Calculated properties

Formula  Symmetry  Case  Functional  Remark  Result  expt.
WVIr2  P4/mmm  -  optB86b-vdW  -  density of electronic states g(E) within roughly 0.2 eV on either side of the Fermi level 0.844 states/eV per atom; Fermi-surface average of v_F 4.596 10⁵ m/s  -
MoPt  Amm2  -  r2SCAN+rVV10  doubtful: it includes the strain energy of another functional's geometry  ΔE_f -0.3 eV per atom  -
SrPbCdO2Br2  Cm  -  HSEsol  -  compression modulus 42 GPa  -
CuAlSn₂O₆  R3  -  BEEF-vdW  -  theoretical electronic band gap 0.0 eV  -
MgGaAlSe₂Te₂  C2  -  HISS  -  theoretical electronic band gap 2.7 eV  -
CoRh₃Si₈  P422  -  MS2  doubtful: it includes the strain energy of another functional's geometry  mixing energy relative to CoSi₂ and RhSi₂ in the I4/mcm structure 19.82 meV/atom  -
ZnTlAlSe₂STe  P1  -  GGA-PBEsol  -  speed of sound (longitudinal, polycrystalline) 3.309 km s⁻¹; speed of sound (shear waves, polycrystal) 1.821 km s⁻¹; θ_D from elastic constants 203.6 K  -
WMo₃  Immm  -  r²SCAN  without LO-TO splitting  top zone-centre optical mode 268 cm-1  -
LaPt₂Sn  R-3m  -  GGA-PBEsol  -  density of electronic states g(E) within roughly 0.2 eV on either side of the Fermi level 0.513 states/eV per atom; Voigt–Reuss–Hill shear modulus 32.28 GPa; VRH-averaged elastic modulus E 87.66 GPa; elastic modulus C11 181.6 GPa; elastic modulus C12 101.1 GPa; elastic modulus C13 76.52 GPa  -
RbCrS₂  R3m  (10-10) biaxial strain, ε = -2%  PBEsol0  -  volume 20 Å^3/atom  -
BaCaAs2  P-6m2  -  PET-OMAD-S (machine-learned potential)  -  compression modulus 40 GPa  -
Rh₂CdMg₃  Cmmm  -  r²SCAN  -  density of electronic states g(E) within roughly 0.2 eV on either side of the Fermi level 0.404 states/eV per atom  -
CaAgInSi₂  I-4m2  -  MACE-MPA-0 (machine-learned potential)  -  elastic modulus C44 8.09 GPa; Poisson's ratio ν_H in the Hill approximation 0.389; speed of sound (longitudinal, polycrystalline) 3.956 km s⁻¹; speed of sound (shear waves, polycrystal) 1.688 km s⁻¹; θ_D from elastic constants 206.3 K  -
In₈PAs₃Sb₄  R3m  -  GGA-PBEsol  -  Voigt–Reuss–Hill shear modulus 23.39 GPa; VRH-averaged elastic modulus E 60.51 GPa; elastic modulus C11 84.46 GPa; elastic modulus C12 32.40 GPa; elastic modulus C13 28.43 GPa; elastic modulus C33 92.05 GPa  -
MgAg₂SiS₄  I-42m  P = 4 GPa  GGA-PBEsol  -  static dielectric constant 8  -
monoclinic NiWO₄  -  -  PBEsol+SOC  not the ground state  largest on-site spin moment 1.527 μB; largest orbital moment magnitude on any atom 0.157 μB  ordered moment = 2.25 μB (single crystal, for Ni, single-crystal neutron diffraction)
Zr₂N  P-3m1  -  GGA-PBEsol  -  basal-plane resistivity scaling figure of merit (ρ_0λ) 9.871 10⁻¹⁶ Ω m²; ρ_0 × λ (∥ c) 8.115 10⁻¹⁶ Ω m²; energy relative to the P42/mnm phase 58.69 meV/atom  -
Bi₂WO₆  Aea2  -  GGA-PBEsol  doubtful: two programs disagree under PBEsol  theoretical electronic band gap 2.0 eV  -
Sr₄BaTe₅  I4/mmm  -  HSE  -  theoretical minimum direct band gap 2.419 eV  -
Sc₂InN₃  P-3m1  +1% [0001] uniaxial strain, lateral dimensions fixed  r²SCAN  -  theoretical electronic band gap 1.4 eV  -
Ag₂CdHfSe₂Te₂  Fmm2  -  GGA-PBEsol  without LO-TO splitting  top zone-centre optical mode 226 cm-1  -
Mg₄SSe₂Te  R3m  -  HISS+SOC  -  electron effective mass 0.23 m_e  -
Mg2AuNi  P4/mmm  -  PET-OMat-S (machine-learned potential)  -  ΔE_f -0.4 eV per atom  -
Zn2HgSbI3  Pm  -  HSE  -  ΔE_f -0.5 eV per atom  -
ScPt₅P  P4/mmm  -  optB88-vdW  -  volume 16 Å^3/atom  -
Hf₄Ta₂Nb₂Si₃Ge  C2  -  PBEsol+DMFT  -  maximum PM-phase persistent d-shell moment 0.109 μB; maximum instantaneous local moment of a d shell 1.688 μB; mass enhancement m*/m 1.025  -
TiCoSi  P-62m  -  r2SCAN+rVV10  -  density of electronic states g(E) within roughly 0.2 eV on either side of the Fermi level 0.642 states/eV per atom  -
Be₅Ti  P6/mmm  -  SevenNet-l3i5 (machine-learned potential)  -  frequency of the lowest Γ-point optical mode (negative values denote imaginary frequencies) 260.1 cm-1  -
BaCuSn₂Ge  I4mm  -  r²SCAN  -  ΔE_f -0.4 eV per atom  -
Ta₇Mo  Cmmm  -  WC  -  density of electronic states g(E) within roughly 0.2 eV on either side of the Fermi level 1.193 states/eV per atom  -
BaCdTe₂  I-4m2  -  WC  without LO-TO splitting  top zone-centre optical mode 148 cm-1  -
Li₄CaP₂  R-3m  -  optB88-vdW  -  ΔE_f -0.9 eV per atom  -